DFT results

According to PBE+D3(BJ), CrWS2Se2 (space group P3m1) (remark: without LO-TO splitting) has a highest zone-center phonon frequency of 457 cm⁻¹. According to PET-MAD-S 1.6 (machine-learned potential), Hf2PtNiGe2 (hafnium platinum nickel germanide) (space group P-4m2) (ε_biax = +2% in the (001) plane) (remark: without LO-TO splitting) has a highest zone-center phonon frequency of 231 cm⁻¹. At the PBE level, wurtzite gallium nitride (space group P6_3mc) (+2.4% (11-20) biaxial strain, out-of-plane dimension fixed) (remark: without LO-TO splitting) shows a highest zone-center phonon frequency of 610 cm⁻¹. Experiment gives unstrained GaN (P63mc) a highest zone-centre phonon of 692 cm⁻¹ (300 K, inelastic x-ray scattering). According to MACE-MPA-0 (machine-learned potential), LaScTa2O8 (lanthanum scandium tantalum oxide) (space group Cm) (remark: without LO-TO splitting) has a highest zone-center phonon frequency of 876 cm⁻¹. At the PBE level, AgAs2 (silver arsenide) (space group I4/mcm) (remark: without LO-TO splitting) shows a highest zone-center phonon frequency of 227 cm⁻¹. At the SevenNet-0 (machine-learned potential) level, ordered K0.5Na0.5SbO3 (space group R3) (remark: without LO-TO splitting) shows a highest zone-center phonon frequency of 620 cm⁻¹. At the PBE level, ordered K0.5Na0.5Cl (space group P-3m1) (ε_biax = +1.5% in the (0001) plane) (remark: without LO-TO splitting) shows a highest zone-center phonon frequency of 194 cm⁻¹. At the PBE level, delta-tungsten mononitride (remark: without LO-TO splitting) shows a highest zone-center phonon frequency of 465 cm⁻¹. According to PBE, hafnium germanate (space group P-4m2) (remark: without LO-TO splitting) has a highest zone-center phonon frequency of 695 cm⁻¹. At the PET-OMAD-S (machine-learned potential) level, Hf5SiN8 (space group F-43m) (remark: without LO-TO splitting) shows a highest zone-center phonon frequency of 828 cm⁻¹. According to PBEsol, ordered Si0.5Ge0.5 (space group P3m1) (remark: without LO-TO splitting) has a highest zone-center phonon frequency of 481 cm⁻¹. Experimentally, Si0.5Ge0.5 (diamond-type random alloy, Fd-3m) has a highest zone-centre phonon of 490 cm⁻¹ (film, 300 K, Raman scattering). According to revPBE, TiW (space group Cmmm) (-2% biaxial strain in the (001) plane) (remark: without LO-TO splitting) has a highest zone-center phonon frequency of 238 cm⁻¹. According to AM05, Zr3Ag (space group Pm-3m) (-1% biaxial strain in the (001) plane) (remark: without LO-TO splitting) has a highest zone-center phonon frequency of 203 cm⁻¹. According to CHGNet 0.3.0+D3(BJ) (machine-learned potential), silver cobalt oxide (space group R-3m) (-0.75% axial strain in the [0001] direction) (remark: without LO-TO splitting) has a highest zone-center phonon frequency of 560 cm⁻¹. According to LDA, rock salt magnesium oxide (remark: without LO-TO splitting) has a highest zone-center phonon frequency of 409 cm⁻¹. When it is measured, the highest zone-centre phonon is 396 cm⁻¹ (rocksalt, single crystal, 300 K, infrared spectroscopic ellipsometry). According to PBEsol, ordered Sc0.5Ga0.5N (space group R-3m) (with the lattice vectors of ScInN2) (remark: without LO-TO splitting) has a highest zone-center phonon frequency of 526 cm⁻¹.